{"compound": "Ti3W9Al4", "space_group": "No. 5", "system": "under biaxial strain of -0.8% in the (001) plane", "method": "MACE-MPA-0 (machine-learned potential)", "V/N [Å3/atom]": 15.4}
{"compound": "hexagonal close-packed palladium", "method": "DFT (PBE)", "V/N [Å3/atom]": 15.4, "experimental value": "Pd (Fm-3m): volume 14.71 Å³/atom (diffraction)"}
{"compound": "FeCoB2", "space_group": "No. 26", "method": "SevenNet-0 (machine-learned potential)", "V/N [Å3/atom]": 7.8}
{"compound": "Ni3CuIn2", "space_group": "No. 187", "method": "PET-OMat-S (machine-learned potential)", "V/N [Å3/atom]": 14.3}